Computed values

1. NbGeSb (P4/nmm): DFT-r2SCAN niobium 4d density of states at the Fermi energy per eV per niobium atom 0.47, germanium 4s density of states at the Fermi energy per eV per germanium atom 0.017, germanium 4p density of states at the Fermi energy per eV per germanium atom 0.069, antimony 5s density of states at the Fermi energy per eV per antimony atom 0.008, antimony 5p density of states at the Fermi energy per eV per antimony atom 0.11
2. TiRhPdSe4 (Cm): DFT-r2SCAN distance between the nearest titanium and selenium atoms 2.44 Å, distance between the nearest rhodium and selenium atoms 2.51 Å, distance between the nearest palladium and selenium atoms 2.53 Å
3. C7H13CoN6 (P21/m): r²SCAN+rVV10 shifted to the HSE06 gap n(0) 1.63, electronic contribution to the dielectric constant 2.66, real part of the complex refractive index at 589 nm 1.65, long-wavelength Δn 0.043, birefringence at 589 nm 0.047, Abbe number (ν_d) 50
4. Ce2Cs2S5 (Cmce): r²SCAN+rVV10 shifted to the HSE06 gap computed E_onset − E_g 0.00 eV, direct absorption onset at α = 10 μm⁻¹ 1.64 eV, linear absorption coefficient (direct transitions, 589 nm) 33 per μm, ideal PCE at 0.5 μm absorber thickness (direct transitions only) 32.4 %
5. WO3 (Pnma): DFT-r2SCAN volumetric mass density 7.38 g cm⁻³ [measured: WO3 (P21/c): density = 7.16 g/cm³ (crystalline, approximate)]
6. TeSe2 (C2/m): r²SCAN + spin-orbit coupling energy separation of the spin-split valence bands 0.00 meV, coefficient α of the SOC-induced valence-band spin splitting 0.00 eV Å, CB spin splitting 0.00 meV, coefficient α of the linear-in-k spin splitting in the conduction band 0.00 eV Å
7. Ga2MnI8 (C2/m): r²SCAN+U+rVV10 hole mass along the b-axis 2.4 m₀, hole effective mass at 20° from [10−1] 4.9 m₀, hole effective mass at 20° from [101] 8.0 m₀
8. clinopyroxene NaGe2VO6: r²SCAN+U electron density-of-states effective mass 10 m₀, conduction band effective density of states N_c at room temperature 8.3e+20 cm⁻³, energy distance to the next-lowest conduction band with the same spin orientation 0.83 eV, m_h* 23 m₀, hole DOS effective mass 20 m₀, valence-band effective DOS at room temperature 2.3e+21 cm⁻³
9. CsPbPS4 (Pnma): r²SCAN+rVV10 mean net atomic charge of Cs from Bader analysis 0.84 e, mean net atomic charge of Pb from Bader analysis 1.16 e, mean net atomic charge of P from Bader analysis 1.61 e, mean net atomic charge of S from Bader analysis -0.90 e
10. BaSrGe3 (Cmmm): DFT-r2SCAN volume-normalised absorption cross-section of a small spherical particle in water over 400–700 nm 13 μm²/μm³, volume-normalised absorption cross-section of a small spherical particle in water over 700–1350 nm 7.8 μm²/μm³
11. CdAg4Ge2S7 (Cc): GW (G0W0 from r²SCAN) quasi-particle pole strength at the valence band top 0.75, CBM quasiparticle weight Z 0.79
12. Fe2CuGa (P4/mmm): DFT-r2SCAN magnetic moment 1.27 μ_B/atom [measured: Fe2CuGa (F-43m): saturation moment per atom = 0.85 μB (polycrystal, 5 K, SQUID magnetometry at 5 T)]
13. Li2RbSeCl (I4mm): r²SCAN+rVV10 m_e* (∥ ab) 0.42 m₀, electron m* (∥ c) 0.43 m₀
14. Bi4In (C2/m): r²SCAN+rVV10 ε_2 at 0.5 eV excluding the intraband (Drude) term 148, ε_2 at 0.75 eV excluding the intraband (Drude) term 93, ε_2 at 1 eV excluding the intraband (Drude) term 66, ε_2 at 1.25 eV excluding the intraband (Drude) term 48, ε_2 at 1.5 eV excluding the intraband (Drude) term 35, ε_2 at 2 eV excluding the intraband (Drude) term 18
15. Ni3S (C2): DFT-r2SCAN electronic DOS at the Fermi energy 0.76 per eV per atom
16. ULa2K2S6 (C2/m): r²SCAN+rVV10 computed minimum direct band gap 0.97 eV, computed band gap with SOC 0.78 eV
17. Cu3Mg5 (P4/mmm): DFT-r2SCAN CIE L* 92, a* coordinate in CIELAB color space 1, color parameter b* -1, colour coordinate C* (CIELAB) 1
18. CoLa2Sr (R-3m): DFT-r2SCAN Sr-site V_zz -0.68 ×10²¹ V/m², η_Q(Sr) 0.00, magnitude of C_Q(Sr) 5.00 MHz, highest nuclear quadrupole resonance frequency of strontium 0.833 MHz, La-site V_zz 2.32 ×10²¹ V/m², η_Q(La) 0.00
19. OsSc3C4 (Immm): DFT-r2SCAN unscreened intraband plasma energy 3.51 eV, lowest bare plasma energy over all polarisations 1.92 eV, lowest-energy plasmon 14.28 eV, solar-weighted absorptance of an optically thick sample 54 %, visible light transmittance of a 10 nm film 30 %, hyperbolic bandwidth 0.36 eV
20. monoclinic magnesium nickel hydride: DFT-r2SCAN C46 1.3 GPa
21. BaCuFeF7 (C2): r²SCAN+U computed E_g 1.37 eV
22. IrRh2V (Amm2): DFT-r2SCAN worst-axis resistivity scaling figure of merit ρ_0 × λ 11.9 ×10⁻¹⁶ Ω m²
23. AlVO4 (P2/c): DFT-r2SCAN computed E_g 1.79 eV
24. Y2Ir4ZnGe3 (P-4m2): DFT-r2SCAN formation energy per atom -0.80 eV per atom
25. AuSbO4 (Cmmm): r²SCAN+rVV10 intralayer electron effective mass 0.89 m₀, electron density-of-states effective mass 3.8 m₀, conduction band effective density of states N_c at room temperature 1.9e+20 cm⁻³, energy separation to the next conduction band 3.67 eV, m_h* 1.6 m₀, hole effective mass parallel to the layers 1.5 m₀
26. CuGa2AsSe2 (Cmc21): DFT-r2SCAN C11 112 GPa, C12 45.6 GPa, C13 31.8 GPa, C22 111 GPa, C23 32.5 GPa, C33 131 GPa
27. Be2(BO3)(OH)·H2O (Cc): r²SCAN+rVV10 shifted to the HSE06 gap n (E ∥ c, λ = 589 nm) 1.49, n(589 nm) for E ⊥ bc 1.56, refractive index along the b axis at 589 nm 1.58 [measured: Be2(BO3)(OH)(H2O) (berborite): refractive index = 1.58 (at 589 nm, in the basal plane); Be2BH3O5 (P3c1): refractive index = 1.4884 (at 589 nm, along c)]
28. KFe(SO4)2·H2O (P21/m): r²SCAN+U 3p orbital population per K atom (occupied states) 6.0, normalized first moment of the occupied K 3p projected density of states about the VBM -10.70 eV, 3d orbital population per Fe atom (occupied states) 5.6, normalized first moment of the occupied Fe 3d projected density of states about the VBM -5.95 eV, 1s orbital population per H atom (occupied states) 0.3, normalized first moment of the occupied H 1s projected density of states about the VBM -7.29 eV
29. NiCuS2 (I-42d): DFT-r2SCAN magnitude of C_Q(Ni) 1.72 MHz, highest nuclear quadrupole resonance frequency of nickel 0.858 MHz, S-site V_zz -2.40 ×10²¹ V/m², η_Q(S) 0.94, magnitude of C_Q(S) 4.02 MHz, highest nuclear quadrupole resonance frequency of sulfur 2.29 MHz
30. Cs3PdCl7 (P4/mbm): r²SCAN+rVV10 CBM effective mass 5.80 m₀
31. VTiH4 (P4/mmm): DFT-r2SCAN formation energy per atom -0.41 eV per atom
32. AgBiO2 (C2/m): DFT-r2SCAN C46 5.4 GPa